Calculated properties

BaZrGe2 in Pmn21, -1% uniaxial strain along [010] | DFT (PBEsol) | mean atomic volume 24.0 Å^3/atom
ZnGeN2 in R-3m | DFT (PBEsol) (remark: without LO-TO splitting) | highest-frequency Γ mode without LO–TO splitting 626 1/cm [observed: ZnGeN2 (Pna21): highest zone-centre phonon = 785.9 cm⁻¹ (single crystal, polarized micro-Raman)]
Bi2PbZn in P4/mmm, #123 | PET-OMat-S (machine-learned potential) | mean atomic volume 28.5 Å^3/atom
Al4InP2As3 in R3m, #160, +2% uniaxial strain along [0001] | DFT (PBEsol) | hole effective mass (harmonic mean over directions) 0.242 m0 | strain energy 3.523 meV per atom | uniaxial stress σ (positive in tension) 2.493 GPa
Pd2SrGe2 in I4/mmm, #139 | DFT (PBE) | ΔHf -0.70 eV per atom
Ba2TiVO6 in P4/mmm, +2% uniaxial strain along [001] | r2SCAN meta-GGA | mean lateral strain ε_lat -0.566 %
GaAgY2 in P4/mmm, #123, at 6 GPa | DFT (PBEsol) | volume change -6.778 %
Zr2SnCaO6 in P4/mmm, #123 | PW91 | theoretical band gap 2.57 eV
NiPt2CoGe4 in Pm, #6, -0.8% uniaxial strain along [100] | r2SCAN meta-GGA | maximum first-shell Pt–neighbour separation r_max 3.029 angstrom | mean lateral strain ε_lat 0.337 %
GaInSc2O6 in R3, #146 | AM05 | me* 0.38 m0
monoclinic HfO2 in P21/c | PBE0@PBE | theoretical band gap 6.62 eV [observed: band gap = 5.8 eV (monoclinic)]
Sb2Se2Te, ultrathin sheet | r2SCAN meta-GGA | theoretical band gap 0.92 eV
ZnMgO2 in R-3m, #166, -2.25% uniaxial strain along [0001], other dimensions held | DFT (PBEsol) | mean nearest-neighbour (NN) spacing 2.096 angstrom | shortest O–neighbor distance in the first coordination shell 2.086 angstrom | maximum first-shell O–neighbour separation r_max 2.125 angstrom
rhombohedral perovskite GaLaO3, -1.5% biaxial strain in the (0001) plane | DFT (PBE) | theoretical band gap 4.03 eV [observed: unstrained GaLaO3 (orthorhombic perovskite, Pnma): band gap = 4.4 eV]
perovskite SnBaO3 | DFT (PBE) | polycrystalline shear modulus in the Voigt-Reuss-Hill approximation 88.84 GPa | Hill-averaged Young's modulus 218.0 GPa | elastic stiffness c11 247.9 GPa | elastic stiffness c12 75.67 GPa | elastic stiffness c44 90.72 GPa [observed: shear modulus = 99.9 GPa (polycrystal, 95% dense, ultrasonic pulse-echo), Young's modulus = 244 GPa (ceramic, 298 K, 95% dense)]
YTiO3 in P3m1, #156 | DFT (PBE) | mean atomic volume 12.1 Å^3/atom [observed: YTiO3 (Pnma): volume = 11.55 Å³/atom (293 K, diffraction)]
ZnCd2S2Se in Imm2, #44, -0.8% biaxial strain in the (010) plane | DFT (PBEsol) | mean atomic volume 23.6 Å^3/atom
TaPb2FeO6 in Fm-3m, #225 | DFT (PBEsol) | maximum site-projected spin moment 3.963 μ_B [observed: TaPb2FeO6 (alloy, R3m): ordered moment = 3.08 μB (for Fe, 10 K, neutron powder diffraction)]
Cu2CdSiO4 in P-3m1 | DFT (PBE) | mean atomic volume 12.5 Å^3/atom
Ru2TiWO8 in P2/m, #10, +1.5% uniaxial strain along [001] | r2SCAN meta-GGA | maximum first-shell Ti–neighbour separation r_max 2.002 angstrom | mean lateral strain ε_lat -0.648 %
ZnSnS2 in Cm, #8 | r²SCAN+rVV10 (remark: doubtful: it includes the strain energy of another functional's geometry) | ΔHf -0.61 eV per atom
Sr6CN2Te in P4/mmm, at 6 GPa | DFT (PBEsol) | unit-cell edge length a 4.835 angstrom | unit-cell parameter c 9.788 angstrom | mass density 5.032 g/cm^3 | mean nearest-neighbour (NN) spacing 2.613 angstrom | shortest N–neighbor distance in the first coordination shell 2.413 angstrom | maximum first-shell N–neighbour separation r_max 2.481 angstrom
Cr3C2N in P-62m, #189, -1.6% biaxial strain in the (0001) plane | PET-MAD-S 1.6 (machine-learned potential) | mean atomic volume 7.9 Å^3/atom
TaInN2O in C2/m, #12 | PET-OMat-S (machine-learned potential) | mean atomic volume 12.5 Å^3/atom
Zr3Ag4Ge2 in P-62m | DFT (PBE) | unit-cell edge length a 6.942 angstrom | unit-cell parameter c 4.066 angstrom | mass density 8.320 g/cm^3 | mean nearest-neighbour (NN) spacing 2.723 angstrom | shortest Ge–neighbor distance in the first coordination shell 2.614 angstrom | maximum first-shell Ge–neighbour separation r_max 2.910 angstrom
Hf2CoRu3Si4 in C222 | DFT (PBEsol) | near-Fermi-level density of states (DOS, window half-width ≈ 0.2 eV) 0.459 states/eV per atom
CaH2GeO4 in I-42d, at 6 GPa | r2SCAN meta-GGA | me* 0.44 m0
Sn3Ca2BaO9 in P4/mmm, #123 | SCAN | hole effective mass (harmonic mean over directions) 1.440 m0
α-quartz SiO2 in P3_221, #154, at 1.5 GPa | DFT (PBE) | theoretical smallest direct gap 6.074 eV [observed: SiO2 (P42/mnm) at ambient pressure: optical gap = 8.75 eV (single crystal, 290 K, optical absorption threshold)]
1T-CrSe2, -1.5% biaxial strain in the (0001) plane | rev-vdW-DF2 | mean atomic volume 19.5 Å^3/atom
Al3GaIn2N6 in Cm, #8, -0.75% biaxial strain in the (001) plane | DFT (PBE) | me* 0.19 m0
Al2Sc2YN5 in R-3m, #166 | PET-OMat-S (machine-learned potential) (remark: without LO-TO splitting) | highest-frequency Γ mode without LO–TO splitting 677 1/cm